* Ti<sub>2</sub>N<sub>2</sub>O (I4/mmm): DFT-r2SCAN volume 14.2 Å³/atom
* CaBa<sub>2</sub>O<sub>3</sub> (C2/c), under +2.4% shear between [001] and [010]: DFT-r2SCAN (remark: without LO-TO splitting) highest zone-center phonon frequency 565 cm-1
* Cd4SeSPo2 (I-4): DFT-HSE06 volume 32.3 Å³/atom
* CoFeCrSi (F-43m): PET-OMat-S (machine-learned potential) lowest optical phonon at the zone centre (negative if imaginary) 225.4 cm⁻¹
* YRhCuZn (F-43m): optB88-vdW density of states within about 0.2 eV of the Fermi level 0.572 states/eV per atom, mean Fermi velocity 5.639 10⁵ m/s
* Hf2VAu (P4/mmm): SevenNet-0 (machine-learned potential) shear modulus (Hill average) 32.86 GPa, Young's modulus (Hill average) 91.61 GPa, elastic constant C11 197.8 GPa, elastic constant C12 121.2 GPa, elastic constant C13 123.3 GPa, elastic constant C33 171.0 GPa
* CdZnHgSe<sub>3</sub> (Cc): PET-OMat-S (machine-learned potential) volume 27.9 Å³/atom
* indium monotelluride (InTe) (Fm-3m), under +4.5% shear between [001] and [110]: DFT-HSE06 lowest optical phonon at the zone centre (negative if imaginary) 75.15 cm⁻¹
* zinc silicate (Zn<sub>2</sub>SiO<sub>4</sub>) (I-42m): AM05+U lowest optical phonon at the zone centre (negative if imaginary) 154.2 cm⁻¹, mean electronic relative permittivity 3.052, long-wavelength refractive index (mean over directions) 1.747, birefringence (extraordinary less ordinary index) 0.009; vs measured: Zn2SiO4 (willemite): refractive index = 1.691 (natural mineral); Zn2SiO4 (β): size of the birefringence = 0.009 (at 589 nm)
* CaCsBr<sub>2</sub>Cl (Cmmm): PBEsol+D3(BJ) formation energy -2.61 eV/atom
* antimony (Sb) (I4/mmm): vdW-DF3-opt2 density of states within about 0.2 eV of the Fermi level 0.696 states/eV per atom, mean Fermi velocity 13.34 10⁵ m/s
* Ga<sub>3</sub>InAs<sub>3</sub>N (Pm): DFT-r2SCAN volume 20.7 Å³/atom
* Al<sub>2</sub>ZnMo (I4/mmm): DFT-PBEsol lowest optical phonon at the zone centre (negative if imaginary) 131.1 cm⁻¹
* Ru<sub>2</sub>MnHf (P4/mmm), constrained to the NbMnRu<sub>2</sub> lattice: optB88-vdW+SOC density of states within about 0.2 eV of the Fermi level 0.535 states/eV per atom, largest spin moment on one atom 3.144 μB, largest orbital moment on one atom, in size 0.041 μB
* Ag4ICl3 (Pm-3m): DFT (LDA) mean electron effective mass 0.23 m_e
* GaCaSr (P4/nmm): DFT-r2SCAN volume 33.8 Å³/atom
* ordered Cd<sub>0.5</sub>Zn<sub>0.5</sub>In<sub>2</sub>O<sub>4</sub> (R3m), +0.8% isotropic strain within the (0001) plane: DFT-HSE06 (remark: without LO-TO splitting) highest zone-center phonon frequency 635 cm-1
* LaLi5F8 (I-4m2): SevenNet-l3i5 (machine-learned potential) volume 11.4 Å³/atom
* yttrium oxysulfide (Y<sub>2</sub>O<sub>2</sub>S) (C2/c), constrained to the Bi<sub>2</sub>O<sub>2</sub>S lattice: DFT-PBEsol (remark: without LO-TO splitting) highest zone-center phonon frequency 490 cm-1
* AlSH (P-6m2): RPA@r2SCAN formation energy -0.26 eV/atom
* GaLaOTe<sub>2</sub> (Pca2<sub>1</sub>): SevenNet-l3i5 (machine-learned potential) volume 26.2 Å³/atom
* ordered Mg<sub>0.5</sub>Hg<sub>0.5</sub>Se (I-42d), under uniaxial strain of -2% in the [001] direction: TM volume 27.4 Å³/atom
* La2PdZnAs2O2 (P-4m2), +1.6% biaxial strain in the (110) plane: DFT-r2SCAN density of states within about 0.2 eV of the Fermi level 0.451 states/eV per atom, energy relative to the unstrained cell 3.783 meV/atom, mean in-plane stress, positive in tension 1.968 GPa
* MoNi3 (Pmmm): OFR2 formation energy -0.01 eV/atom
* PtAgMo (I4mm): DFT-PBEsol lowest optical phonon at the zone centre (negative if imaginary) 104.1 cm⁻¹, resistivity from phonons at 300 K (in the basal plane) 14.80 μΩ cm, resistivity from phonons at 300 K (along c) 17.21 μΩ cm, electron-phonon coupling constant λ 0.418, electrons' mean free path at 300 K 8.109 nm
* NbLa<sub>2</sub>NaO<sub>6</sub> (R3): DFT-r2SCAN computed band gap 4.16 eV
* AlNaSiO<sub>4</sub> (I-4): DFT-PBEsol volume 13.5 Å³/atom; vs measured: AlNaSiO4 (P32): volume = 13.44 Å³/atom (300 K, diffraction)
* ZrHfSbN (P-6m2): DFT-PBEsol phonon-limited resistivity at 300 K 24.7 μΩ cm
* Al<sub>2</sub>Ga<sub>4</sub>N<sub>5</sub>Sb (P3m1): DFT-HSE06 density of states within about 0.4 eV of the Fermi level 0.076 states/eV per atom
* Sn<sub>2</sub>SrRb<sub>2</sub>Se<sub>4</sub> (C2/m): vdW-DF3-opt1 formation energy -1.14 eV/atom
* copper (Cu) (Fm-3m), uniaxial [001] strain of +2%, laterally clamped: AM05 density of states within about 0.2 eV of the Fermi level 0.299 states/eV per atom, mean Fermi velocity 10.93 10⁵ m/s, Drude plasma energy (mean over directions) 9.052 eV, Drude plasma energy (in the basal plane) 9.050 eV, Drude plasma energy (along c) 9.055 eV, resistivity times mean free path, ρλ (mean over directions) 6.606 10⁻¹⁶ Ω m²; vs measured: unstrained Cu (Fm-3m): plasma energy = 8.8 eV (Drude fit to optical data), plasma energy = 8.76 eV (Drude fit to optical data), plasma energy = 9.3 eV (bulk)
* K2NiF4-type ZrBa<sub>2</sub>O<sub>4</sub>, -1.5% isotropic strain within the (001) plane: evGW@r2SCAN computed band gap 5.17 eV